Calculated properties

Q: What does LDA give for ZrTe₂ (P3̄m1) (remark: doubtful: it includes the strain energy of another functional's geometry)?
A: The formation energy is -0.90 eV atom⁻¹.
In the lab, it shows a formation enthalpy of -294.1 kJ/mol (powder, 298.15 K, fluorine combustion calorimetry).

Task: estimate the PET-MAD-S 1.6 (machine-learned potential) result for GaInSb₂ (Cm).
Answer: formation energy 0.01 eV atom⁻¹

Task: estimate the GGA-PBEsol result for SnHf₂SiO₈ (I4̄m2).
Answer: formation energy -2.86 eV atom⁻¹

Task: estimate the r²SCAN result for TaLi₃O₄ (Pmn2₁) (remark: doubtful: it includes the strain energy of another functional's geometry).
Answer: formation energy -2.71 eV atom⁻¹

Q: What does MACE-MPA-0 (machine-learned potential) give for MnCoCS (Pmn2₁) (remark: doubtful: it relaxed to a cell whose proportions differ from the given one's by over 8%)?
A: The formation energy is -0.02 eV atom⁻¹.

Q: What does SevenNet-0 (machine-learned potential) give for CdMgB₄C₄ (P2/m)?
A: The formation energy is -0.04 eV atom⁻¹.

Q: What does TPSS give for HfSiC₂ (R3m) (remark: doubtful: it includes the strain energy of another functional's geometry)?
A: The formation energy is -0.11 eV atom⁻¹.

Q: What does GGA-PBEsol give for W₂TaHfSi₄ (Pmmm)?
A: The formation energy is -0.14 eV atom⁻¹.

Q: What does GGA-PBE give for GaIn₂Cu₃O₆ (C2/m) (remark: doubtful: it includes the strain energy of another functional's geometry)?
A: The formation energy is -1.16 eV atom⁻¹.

Q: What does LDA give for Ge₃Sn (P3m1)?
A: The formation energy is 0.05 eV atom⁻¹.

Task: estimate the r²SCAN result for BeCd2S2Se (P3m1).
Answer: formation energy -0.76 eV atom⁻¹

Task: estimate the rev-vdW-DF2 result for WTi₄N₅ (Immm) (remark: doubtful: it includes the strain energy of another functional's geometry).
Answer: formation energy -1.58 eV atom⁻¹

Q: What does r²SCAN give for SrTl (Pm-3m)?
A: The formation energy is -0.51 eV atom⁻¹.

Q: What does MACE-MPA-0 (machine-learned potential) give for HfGeO4 (Pmmn) (remark: doubtful: it relaxed to a cell whose proportions differ from the given one's by over 8%)?
A: The formation energy is -2.54 eV atom⁻¹.

Q: What does r2SCAN+rVV10 give for PtP₂ (P3̄m1) (remark: doubtful: it includes the strain energy of another functional's geometry)?
A: The formation energy is -0.20 eV atom⁻¹.

Q: What does PET-OMat-S (machine-learned potential) give for Mg3ZnSe4 (R-3m)?
A: The formation energy is -1.02 eV atom⁻¹.